Calculated properties

[DFT (PBE)] TmVO4 [I41/amd], +2% uniaxial strain along [110]: calculated energy band gap = 0.24 eV [lab value: unstrained TmVO4 (I41/amd): band gap = 3.7 eV (optical measurement)]
[DFT (r2SCAN)] titanium tungsten germanide TiWGe [No. 189]: electronic density of states near the Fermi level (within about 0.2 eV) = 0.765 states/eV per atom
[DFT (PBE)] zirconium vanadium hydride ZrV2H4 [No. 88], +3.6% biaxial strain in the (110) plane: unit cell dimension c = 8.173 angstrom, crystal density = 5.371 g cm⁻³, avg. NN distance rNN = 1.859 angstrom, shortest bond length from H to its first coordination sphere = 1.816 angstrom, longest H bond length in the first coordination shell = 2.230 angstrom, out-of-plane strain ε⊥ for the (110) orientation = -3.201 %
[PET-MAD-S 1.6+D3(BJ) (machine-learned potential)] trigonal Se [No. 154], -0.8% biaxial strain in the (0001) plane (remark: doubtful: it relaxed to a cell whose proportions differ from the given one's by over 8%; without LO-TO splitting): highest phonon wavenumber at q = 0 (without LO–TO splitting) = 218 cm^-1 [lab value: unstrained Se (trigonal, P3121): highest zone-centre phonon = 233 cm⁻¹ (vibrational spectroscopy)]
[GFN1-xTB (tight binding)] SnSi4C5 [Imm2], -3% biaxial strain in the (001) plane: calculated energy band gap = 1.62 eV
[DFT (PBEsol)] intermetallic RuAl2Co [No. 225]: lattice constant a = 5.812 angstrom, crystal density = 7.238 g cm⁻³, avg. NN distance rNN = 2.517 angstrom, shortest bond length from Al to its first coordination sphere = 2.517 angstrom, longest Al bond length in the first coordination shell = 2.517 angstrom
[SCAN] Al3P2As [No. 156], +1.6% biaxial strain in the (0001) plane: hole eff. mass (directional harmonic avg.) = 0.324 m₀, E(ε) − E(0) = 6.323 meV/atom, direction-averaged in-plane stress σip (positive for tension) = 2.956 GPa
[PBE+D3(BJ)] SbSI [Pnma], +0.75% uniaxial strain along [001]: electron effective mass = 0.33 m₀
[DFT (r2SCAN)] ordered W0.5Mo0.5S2, 2D form: electron affinity (EA) = 4.27 eV
[DFT (PBEsol)] Ag, at 6 GPa: calculated energy band gap = 0.00 eV [lab value: Ag (Fm-3m) at ambient pressure: band gap = 0 eV (a metal, no gap)]
[DFT (r2SCAN)] strontium lanthanum copper oxide SrLaCuO4 [No. 107], +1.5% biaxial strain in the (001) plane: lattice constant a = 3.902 angstrom, unit cell dimension c = 12.28 angstrom, crystal density = 6.292 g cm⁻³, avg. NN distance rNN = 2.103 angstrom, shortest bond length from La to its first coordination sphere = 2.340 angstrom, longest La bond length in the first coordination shell = 2.774 angstrom
[DFT (PBEsol)] vacancy-ordered double perovskite PdCs2Cl6 [No. 225], on the lattice of Cs2PdBr6 (remark: without LO-TO splitting): highest phonon wavenumber at q = 0 (without LO–TO splitting) = 335 cm^-1 [lab value: unstrained PdCs2Cl6 (Fm-3m): highest zone-centre phonon = 338 cm⁻¹ (powder, far-infrared ATR peak)]